DFT results

With HSE06, we obtain for As₂Rb₂Sn in Ibam, no. 72 a volume of 37 Å³/atom. Measurements on it find a volume of 36.15 Å³/atom (diffraction).